crystal  space group  case  experiment  method  volume [Å³/atom]
MnFeCo3Ni3  R-3m, No. 166  -  -  MACE-MPA-0 (machine-learned potential)  11.3
antifluorite magnesium stannide  Fm-3m, No. 225  at 6 GPa  Mg2Sn (Fm-3m) at ambient pressure: volume = 25.73 Å³/atom (diffraction)  PET-OMat-S (machine-learned potential)  23.4
CaAl2ZrO6  R32, No. 155  at 3 GPa  -  MACE-MPA-0+D3(BJ) (machine-learned potential)  9.7
TaSi7C8  R3m, No. 160  -  -  PET-OMat-S (machine-learned potential)  11.0
Sb2RuFeO6  R3  -  -  DFT (PBEsol)  12.1
Ca4AsBiO  I4mm  -  -  r2SCAN meta-GGA  24.8
Ti2Se3Te  P3m1, No. 156  -  -  DFT-LDA  22.1
Sn3SiO8  R-3, No. 148  +2.4% biaxial strain in the (0001) plane  -  MACE-MPA-0 (machine-learned potential)  10.7
CoPtAl2  P4/mmm  +2% biaxial strain in the (001) plane  -  CHGNet 0.3.0 (machine-learned potential)  13.3
chalcopyrite magnesium silicon arsenide  I-42d, No. 122  -  -  DFT (PBE)  24.1
Pt2Pd2GeSi3  Pm  -  -  r2SCAN meta-GGA  15.3
CdGa9  Amm2, No. 38  at 2.5 GPa  -  DFT-LDA  17.3
ZnSiPBi  R3m, No. 160  -  -  DFT (PBE)  25.2
Pt7NiGeSi7  Pm  +2.4% uniaxial strain along [010]  -  PET-OMat-S (machine-learned potential)  15.2
Pt7NiGe2Si6  Pm, No. 6  +1.6% uniaxial strain along [100]  -  SevenNet-0 (machine-learned potential)  15.4
CdZnS2  P3m1, No. 156  -  -  PET-OMAD-S (machine-learned potential)  21.9